| compound | symmetry | system | theory | remark | result | observed |
|---|---|---|---|---|---|---|
| Cu3AsS4 | #215 | +2% biaxial strain in the (111) plane, other dimensions held | DFT (r2SCAN) | - | DOS near E_F (about ±0.2 eV) 0.334 states/eV per atom; strain energy 7.717 meV atom⁻¹; mean biaxial stress (tension positive) 3.428 GPa | - |
| GaNiPd2 | #123 | - | DFT (r2SCAN) | - | longitudinal sound velocity v_l (polycrystalline) 5.065 km/s; transverse wave speed c_T in a polycrystalline solid 2.474 km/s; Debye temperature from elastic constants 346.9 K | - |
| ZrSc8P6 | #148 | at 1.5 GPa | PET-OMAD-S (machine-learned potential) | - | mean atomic volume 19.6 Å³/atom | - |
| Al5Ga3As8 | #8 | +2.25% uniaxial strain along [001], other dimensions held | GFN1-xTB (tight binding) | - | strain energy 3.670 meV atom⁻¹; uniaxial stress (tension positive) 2.265 GPa | - |
| C18H4Cl4N4S4 | #2 | at 0.5 GPa | PET-MAD-S 1.6+D3(BJ) (machine-learned potential) | - | mean atomic volume 13.1 Å³/atom | C18H4Cl4N4S4 (P-1) at ambient pressure: volume = 13.47 Å³/atom (93 K, diffraction) |
| Pt3PdSc4 | #166 | - | MACE-MPA-0 (machine-learned potential) | - | compression modulus 126 GPa | - |
| NbMnNi2 | I4/mmm | on the lattice of MoMnNi2 | DFT-PBEsol | - | net magnetic moment μ 0.52 μB/atom | - |
| Mn2WNb | #123 | P4/mmm order with 67% unlike pairs | DFT (LDA) | - | theoretical electronic band gap 0.00 eV | - |
| Hg5Pb3S8 | #156 | - | PET-OMAD-S (machine-learned potential) | - | mean atomic volume 28.4 Å³/atom | - |
| SnHfGe2 | Pmc21 | - | DFT-PBEsol | - | E_f 0.03 eV atom⁻¹ | - |
| NiAs-type titanium monoselenide | - | - | DFT (LDA) | - | lowest zone-centre optic mode frequency (negative when imaginary) 179.6 cm-1 | - |
| InBPSb | #156 | - | DFT-PBEsol | - | single-crystal elastic constant C33 205.7 GPa; single-crystal elastic constant C44 33.74 GPa; Poisson's ratio ν_H in the Hill approximation 0.246; hardness (Vickers, empirical estimate) 7.155 GPa; longitudinal sound velocity v_l (polycrystalline) 5.111 km/s; transverse wave speed c_T in a polycrystalline solid 2.967 km/s | - |
| Cu7Rh2 | #69 | on the lattice of Rh2Pt7 | DFT (r2SCAN) | - | DOS near E_F (about ±0.2 eV) 0.825 states/eV per atom | - |
| Ir2MnTa | #47 | at 8 GPa | DFT (r2SCAN) | not the ground state | net magnetic moment μ 0.09 μB/atom | - |
| CaNiSi2 | Cmcm | - | RPA@r2SCAN | - | E_f -0.50 eV atom⁻¹ | - |
| Au2UGe2 | #139 | - | DFT (r2SCAN) | not the ground state; doubtful: the cells may be in different spin or electronic states, so their differences needn't come from the stated change | DOS near E_F (about ±0.2 eV) 0.799 states/eV per atom; spin polarization around the Fermi energy 69.52 %; largest atomic spin magnetic moment 2.632 μ_B | - |
| C6H4F4Br2P2 | #2 | at 4.5 GPa | RS-DDH | - | theoretical smallest direct gap 4.548 eV | - |
| Zn6Zr3HfSc2 | #107 | +2% biaxial strain in the (001) plane | r2SCAN+SOC | - | DOS near E_F (about ±0.4 eV) 0.655 states/eV per atom | - |
| AlBN2 | P3m1 | - | PET-OMat-S+D3(BJ) (machine-learned potential) | - | compression modulus 251 GPa | - |
| CoRuNi4Zn2C2 | I4/mmm | - | DFT-PBEsol | - | compression modulus 234 GPa | - |
| Pb3YTe4 | Cmmm | - | DFT (LDA) | - | DOS near E_F (about ±0.2 eV) 0.650 states/eV per atom | - |
| InS (indium monosulfide) | - | isolated sheet | HSE06@PBE | - | ionisation energy 6.85 eV | - |
| In5Cu3Co2 | #156 | at 8 GPa | DFT-PBEsol | doubtful: the cell isn't fully relaxed | net magnetic moment μ 0.08 μB/atom | - |
| Ga6Al2Y | #191 | - | r2SCAN-L | doubtful: the k-mesh, or the interpolation on it, may be too coarse | DOS near E_F (about ±0.2 eV) 0.351 states/eV per atom | - |
| Nb4Ti | #12 | +0.8% uniaxial strain along [100] | DFT-PBEsol | - | DOS near E_F (about ±0.2 eV) 1.449 states/eV per atom; strain energy 0.343 meV atom⁻¹; uniaxial stress (tension positive) 1.006 GPa | - |
| AgCuHgGeTe4 | I-4 | +0.8% uniaxial strain along [110] | DFT (r2SCAN) | - | strain energy 0.250 meV atom⁻¹; uniaxial stress (tension positive) 0.365 GPa | - |
| SrSO | #44 | - | GW (G0W0@r2SCAN) | - | theoretical smallest direct gap 3.914 eV | - |
| Al2CuTi | #123 | - | MACE-MPA-0 (machine-learned potential) | doubtful: it relaxed to a cell whose proportions differ from the given one's by over 8% | Voigt–Reuss–Hill shear modulus 62.19 GPa; Young's modulus (Voigt–Reuss–Hill average) 160.4 GPa; single-crystal elastic constant C11 207.1 GPa; single-crystal elastic constant C12 61.93 GPa; single-crystal elastic constant C13 107.6 GPa; single-crystal elastic constant C33 174.3 GPa | - |
| In4SrAs2 | #12 | - | PET-OMat-S (machine-learned potential) | - | E_f -0.27 eV atom⁻¹ | - |
| HfZrTa2NbC5 | Imm2 | -1.5% biaxial strain in the (001) plane | DFT-PBEsol | - | mean atomic volume 11.3 Å³/atom | - |
| Ag6SbPTe6 | #160 | - | DFT (r2SCAN) | - | E_f -0.04 eV atom⁻¹ | - |
| NiPbCl6 | R-3 | - | DFT-PBEsol | without LO-TO splitting | highest-frequency Γ mode without LO–TO splitting 333 cm-1 | - |